We ran r2SCAN+rVV10 on LiCrGe$_2$O$_6$ (C2/c) and found that its volume per atom is 11.0 Å3/atom. In the lab, LiCrGe2O6 (P21/c) shows a volume of 10.79 Å³/atom (295 K, diffraction).

When HgZnCd$_3$STe$_4$ (P1) is calculated with PET-OMat-S+D3(BJ) (machine-learned potential), the volume per atom is 31.2 Å3/atom.

We ran GGA-PBEsol on W$_2$Mo$_{13}$ (P$\bar{1}$) and found that its volume per atom is 15.4 Å3/atom.

We ran OFR2 on Mo2W3Al (Cm) and found that its volume per atom is 15.5 Å3/atom.

When Cd4MgHgZn2Te8 (Imm2) is calculated with r²SCAN, the volume per atom is 33.3 Å3/atom.

We ran HSE06 on Mg$_2$TeS (Cm) and found that its volume per atom is 27.6 Å3/atom.

We ran SevenNet-0 (machine-learned potential) on BaSr$_2$LaRuZnO$_8$ (Amm2) and found that its volume per atom is 14.8 Å3/atom.

We ran HISS+SOC on CsRbAg$_6$Te$_4$ (C2/m) and found that its volume per atom is 39.2 Å3/atom.

When Ba$_2$Ga$_3$Al$_4$Ge (P$\bar{4}$m2) is calculated with HSE06, the volume per atom is 22.8 Å3/atom.

When In$_2$CAt$_2$ (P$\bar{3}$m1) is calculated with rev-vdW-DF2, the volume per atom is 26.6 Å3/atom.

We ran rev-vdW-DF2 on chalcopyrite ZnSnAs$_2$ and found that its volume per atom is 26.5 Å3/atom. When ZnSnAs2 (I-42d) is measured, the volume is 25.04 Å³/atom (diffraction).

We ran HSE06 on Y$_7$Ni$_2$Se$_2$ (Imm2) and found that its volume per atom is 24.8 Å3/atom.

When MgAuZn2 (I4/mmm) is calculated with PET-MAD-S 1.6 (machine-learned potential), the volume per atom is 15.8 Å3/atom.

When In$_4$GaAs$_5$ (I4/m) is calculated with PET-MAD-S 1.6 (machine-learned potential), the volume per atom is 22.2 Å3/atom.

When AgInTe$_2$ (Pna2$_1$) is calculated with HSE06, the volume per atom is 34.2 Å3/atom. In experiments on AgInTe2 (I-42d), the volume is 33.02 Å³/atom (diffraction).

We ran r2SCAN+D3(BJ)-ATM on Ti$_7$Sn$_4$ (R$\bar{3}$m) and found that its volume per atom is 18.7 Å3/atom.